Computed values

ScNbO4 (space group C2/m) / LC-ωPBE / computed band gap: 10.51 eV; vs experimental value: ScNbO4 (P2/c): optical gap 4.8 eV (from a fit with excitons, not a Tauc plot, at room temperature, by diffuse reflectance, on a powder)
YHBrI (space group P63mc, #186) / HSE06+BSE / refractive index at 589 nm with excitons: 2.458